Ga3As2Sb [I-4m2, No. 119] / DFT-PBEsol (remark: doubtful) / lattice constant c: 17.44 Å
CaCdFe5Zn5 [P3m1, No. 156] / MACE-MPA-0 (machine-learned potential) / volume: 16 Å³/atom
As2ScB3N6 [P3m1, No. 156] / DFT (LDA) (remark: doubtful: it includes the strain energy of another functional's geometry) / formation energy: -0.4 eV/atom
HfZr2N3 [P2_1/m, No. 11], +0.5% uniaxial strain along [100] / DFT-PBE / volume: 12 Å³/atom
MnFeCr4S8 [F-43m] / DFT-PBEsol (remark: not the ground state) / volume: 17 Å³/atom
Mg4S3Te [P3m1] / PBEsol+D3 / formation energy: -1.3 eV/atom
Pb2ZrTiO6 [P4mm] / DFT-PBE / volume: 14 Å³/atom
ZrPCl [P-4m2] / vdW-DF-cx / formation energy: -1.0 eV/atom
6H-carborundum, started as P63mc / AM05 / volume: 10 Å³/atom; vs experiment: volume = 10.36 Å³/atom (6-layer polytype, diffraction)
CaHgFeF6 [P-31c, No. 163] / PBE+U / formation energy: -2.8 eV/atom
YScInN3 [C2/m, No. 12], C2/m order with 57% unlike pairs / DFT-HSE06 (remark: doubtful: it includes the strain energy of another functional's geometry) / energy relative to the C2/m order with 71% unlike pairs: -14.17 meV/atom
GeSiO4 [C2], +1.5% biaxial strain in the (001) plane / SevenNet-l3i5 (machine-learned potential) / volume: 17 Å³/atom
ordered PbS0.75Se0.25 [R-3m, No. 166], +3% shear strain between [1-100] and [0001] / DFT-PBE / theoretical band gap: 0.4 eV
vacancy-ordered double perovskite Rb2HfCl6 [Fm-3m] / rev-vdW-DF2 / theoretical smallest direct gap: 4.029 eV
PtIrNi2Si4 [Pm, No. 6] / DFT-r2SCAN (remark: doubtful: it includes the strain energy of another functional's geometry) / formation energy: -0.6 eV/atom
TlPbI3 [Pm-3m], on the lattice of CsPbI3 / GW (G0W0@PBE) / theoretical band gap: 2.2 eV; vs experiment: unstrained TlPbI3 (Cmcm): band gap = 2.23 eV (powder, 295 K, diffuse reflectance)
GeSi3O8 [C2] / GLLB-SC / mean electron effective mass: 0.71 m_e
ordered Mg0.4Zn0.6O [Imm2, No. 44], -0.75% biaxial strain in the (001) plane / rigid-ion Morse (force field) / energy relative to the unstrained cell: 0.304 meV/atom / mean in-plane stress, positive in tension: -0.565 GPa
In6PAs4Sb [P3m1, No. 156], +1.2% uniaxial strain along [0001] / DFT (LDA) / theoretical band gap: 0.0 eV
MoReS4, 2D form, +0.8% biaxial strain in its plane / DFT-PBE / work function: 4.5 eV
HfSiO4 [P-6m2], +1% biaxial strain in the (10-10) plane / DFT-r2SCAN / lattice constant c: 9.505 Å / density: 3.245 g/cm³ / mean distance to the nearest neighbour: 1.697 Å / shortest distance from O to its first shell of neighbours: 1.613 Å / longest distance from O to its first shell of neighbours: 1.947 Å / strain normal to the (10-10) plane: -1.306 %; vs experiment: unstrained HfSiO4 (tetragonal, I41/amd): density = 7 g/cm³ (298 K)
ordered In0.5Al0.5N [R-3m, No. 166], +0.5% biaxial strain in the (0001) plane / DFT-PBEsol / lowest optical phonon at the zone centre (negative if imaginary): 183.4 cm⁻¹ / mean electronic relative permittivity: 7.410
CoNiCu2 [Pmm2, No. 25] / DFT-PBE / density of states within about 0.2 eV of the Fermi level: 0.981 states/eV per atom / mean Fermi velocity: 2.616 10⁵ m/s / spin polarisation near the Fermi level: -60.80 % / largest spin moment on one atom: 1.661 μB
K4HI3 [P4/mmm] / DFT-r2SCAN (remark: doubtful: it includes the strain energy of another functional's geometry) / formation energy: -1.4 eV/atom